First-principles data

1. rhombohedral Be4ZnS5 [R3m]: SevenNet-l3i5+D3(BJ) (machine-learned potential) volume 15.0 A^3/atom
2. rhombohedral Cs4AsI [R-3m]: LDA volume 52.4 A^3/atom
3. trigonal ZrPtS3Te [P3m1]: r²SCAN+D3(BJ) volume 22.9 A^3/atom
4. TiSnO4 [I-4m2], +3% biaxial strain in the (001) plane: GGA-PBEsol volume 13.0 A^3/atom
5. antimonselite (antimony(III) selenide): LDA volume 26.1 A^3/atom [experiment: volume = 26.92 Å³/atom (diffraction)]
6. monoclinic ordered Si0.5Ge0.5S2 [P21]: SevenNet-l3i5+D3(BJ) (machine-learned potential) volume 22.7 A^3/atom
7. triclinic BeAg2SnTe3Se [P1]: PBE0 volume 28.7 A^3/atom
8. trigonal K2Mg2Si2O7 [P-31m], at 4.5 GPa: GGA-PBEsol volume 10.9 A^3/atom
9. monoclinic ordered Cu2ZrSe1.5S1.5 [Cm], -3% biaxial strain in the (001) plane: GGA-PBEsol volume 18.7 A^3/atom
10. hexagonal niobium monoselenide [P-6m2]: HSE volume 17.4 A^3/atom
11. alpha-NbPd3: optB86b-vdW volume 15.3 A^3/atom [experiment: volume = 15.01 Å³/atom (diffraction)]
12. trigonal NbMoGe2 [P3m1]: GGA-PBEsol volume 16.0 A^3/atom
13. hexagonal ordered Si0.5Ge0.5 [P-6m2], at 1.5 GPa: GGA-PBEsol volume 20.9 A^3/atom
14. hexagonal ZrCu2Sn [P63/mmc]: r²SCAN+SOC volume 16.8 A^3/atom
15. rhombohedral CsRb2BiF6 [R3]: HSE volume 23.7 A^3/atom
16. tetragonal BaRuRhP2 [I-4m2]: LAK volume 20.7 A^3/atom